Q: What does r2SCAN+D3(BJ) give for SnSSe (space group Pm)?
A: The cell volume per atom is 24.7 Å3/atom.

Q: What does optB88-vdW give for GaSb?
A: The cell volume per atom is 29.8 Å3/atom.

Q: What does rev-vdW-DF2 give for HfTe2 (space group P63mc) (+0.8% biaxial strain in the (0001) plane)?
A: The cell volume per atom is 30.7 Å3/atom.

Task: estimate the r2SCAN+D3(BJ) result for CdSnO$_2$ (space group Pmm2) (under an applied pressure of 16 GPa).
Answer: cell volume per atom 13.0 Å3/atom

Task: estimate the PBEsol result for Sc2Fe17 (space group R-3m).
Answer: cell volume per atom 11.9 Å3/atom

Q: What does MACE-MPA-0 (machine-learned potential) give for KH2PO3S (space group Cm)?
A: The cell volume per atom is 15.2 Å3/atom.
Experiment gives KH2PO3S (Cm) a volume of 14.40 Å³/atom (293 K, diffraction).

Q: What does PET-OMat-S (machine-learned potential) give for NbCr$_3$C$_4$ (space group Pm-3m)?
A: The cell volume per atom is 9.6 Å3/atom.

Q: What does r2SCAN give for Mg$_4$SSe$_2$Te (space group C222)?
A: The cell volume per atom is 26.9 Å3/atom.